DFT results

According to DFT-r2SCAN, CsSc$_5$S$_8$ [#12] has a formation energy per atom of -2.17 eV/atom. At the DFT-r2SCAN level, LaAl$_2$Si$_2$ [#164] shows a formation energy per atom of -0.46 eV/atom. At the r2SCAN+U level, ZrVF$_6$ [#225] shows a formation energy per atom of -3.66 eV/atom. According to DFT-r2SCAN, K$_4$SrU$_3$O$_{12}$ [#229] has a formation energy per atom of -3.04 eV/atom. According to DFT-r2SCAN, Ir$_2$Al$_2$Si [#164] has a formation energy per atom of -0.80 eV/atom. At the r2SCAN+U+rVV10 level, manganese monochloride [#11] shows a formation energy per atom of -0.94 eV/atom. According to DFT-HSE06, CsCd$_4$As$_3$ [#166] has a formation energy per atom of -0.31 eV/atom. At the DFT-r2SCAN level, RhTl$_2$ [#140] shows a formation energy per atom of -0.02 eV/atom. At the DFT-PBE level, tantalum diselenide [#12] shows a formation energy per atom of -0.77 eV/atom. According to r2SCAN+rVV10, MnCrTeSeI [#62] has a formation energy per atom of -0.68 eV/atom. At the r2SCAN+rVV10 level, PbSnTe2 [Pmc21] shows a formation energy per atom of -0.36 eV/atom. According to DFT-PBE, KLaH$_3$ [#129] has a formation energy per atom of -0.29 eV/atom. According to DFT-PBE, cadmium hexafluorozirconate [#225] has a formation energy per atom of -3.18 eV/atom. At the r2SCAN+rVV10 level, CaBr4 [R-3m] shows a formation energy per atom of -1.31 eV/atom. In experiments on IrF3 (R-3c), the formation enthalpy is -1013 kJ/mol for Ir2F6 (0 K). At the DFT-r2SCAN level, iridium trifluoride [#167] shows a formation energy per atom of -1.53 eV/atom. At the DFT-PBEsol level, Tl$_3$(CO$_3$)Cl [#8] shows a formation energy per atom of -1.08 eV/atom. At the r2SCAN+rVV10 level, Y$_8$Ge$_3$I$_8$ [#166] shows a formation energy per atom of -1.35 eV/atom. At the DFT-r2SCAN level, GdScTiB$_6$ [#183] shows a formation energy per atom of -0.82 eV/atom. According to r2SCAN+D4, Si$_4$H$_{11}$Cl$_3$ [#1] has a formation energy per atom of -0.18 eV/atom. At the DFT-r2SCAN level, LiPbAcO$_4$ [#129] shows a formation energy per atom of -2.17 eV/atom. According to DFT-PBE, Li$_2$PdGe [#216] has a formation energy per atom of -0.55 eV/atom. At the DFT-r2SCAN level, RbLaS₂ [P3̄m1, trigonal] shows a formation energy per atom of -2.13 eV/atom. At the r2SCAN+U level, dichromium pentoxide [#15] shows a formation energy per atom of -1.73 eV/atom. According to DFT-r2SCAN, Cs2AgMnF6 [I4/mmm] has a formation energy per atom of -2.67 eV/atom.